DFT results

Calculations on 2H-NbS2 ([1-100], [0001] shear strain component = +6.75%) with r2SCAN+D3(BJ) (remark: without LO-TO splitting) yield an ω_max(Γ) of 409 cm^-1. As measured, unstrained NbS2 (3-layer polytype, R3m) has a highest zone-centre phonon of 450 cm⁻¹ (Raman spectroscopy).
With PET-OMAD-S (machine-learned potential), we obtain for Mg2Si in Fm-3m (remark: without LO-TO splitting) an ω_max(Γ) of 279 cm^-1. In experiments on it, the highest zone-centre phonon is 266.9 cm⁻¹ (300 K, infrared-active TO mode).
Calculations on CaSe4TeZn4 in Imm2 ([100], [010] shear strain component = +3%) with PBEsol (remark: without LO-TO splitting) yield an ω_max(Γ) of 273 cm^-1.
With PBEsol, we obtain for HgW8 in I4/mmm (+1.2% uniaxial deformation along [001]) (remark: without LO-TO splitting) an ω_max(Γ) of 210 cm^-1.
With PET-OMAD-S (machine-learned potential), we obtain for Hf2RhCu in P4/mmm (remark: without LO-TO splitting) an ω_max(Γ) of 152 cm^-1.
Calculations on AgCs2I in P4/mmm with PBEsol (remark: without LO-TO splitting) yield an ω_max(Γ) of 67 cm^-1.
Calculations on AgPd2Sn2 in P-3m1 with PET-OMat-S (machine-learned potential) (remark: without LO-TO splitting) yield an ω_max(Γ) of 176 cm^-1.
Calculations on α-NaFeO2-type SrHfN2 in R-3m with r2SCAN (remark: without LO-TO splitting) yield an ω_max(Γ) of 619 cm^-1.